Simulation summary

According to PBE0, Ca12RuV7O32 (space group No. 1) has a formation energy from the elements of -2.81 eV per atom. At the r2SCAN level, a (20-1)-oriented TlIn3S5 surface (space group No. 12) shows a γ_surf of 0.31 J m-2. At the DD-r2SCANH with spin-orbit coupling level, Y3GaS6 (space group No. 36) shows a lowest direct band-to-band transition energy minus band gap in DD-r2SCANH of 0.03 eV. According to r2SCAN, YAg2In (space group Fm-3m) has a magnetization M of 0.00 μB per atom. At the r2SCAN level, γ-Sr3WO6 shows an electronic contribution to the dielectric constant from r2SCAN of 3.93. According to a Pourbaix diagram (r2SCAN+U, with tabulated energies of ions and oxides), CuMg2V2O8 (space group No. 14) (pH: 7) has an aqueous decomposition free energy ΔG_pbx at 1.23 V and pH 7 of 0.07 eV per atom, a fraction of non-O, non-H atoms dissolved or released as gas at pH 7 and 1.23 V of 80 % and a Pilling–Bedworth ratio for the O-containing solids formed at pH 7 and 1.23 V of 0.1. According to HSE06, Sr7CdAl12O24Se2 (space group No. 160) has a magnetization M of 0.00 μB per atom. At the r2SCAN level, Ti9In3O2 (space group No. 12) shows a formation energy from the elements of -0.97 eV per atom.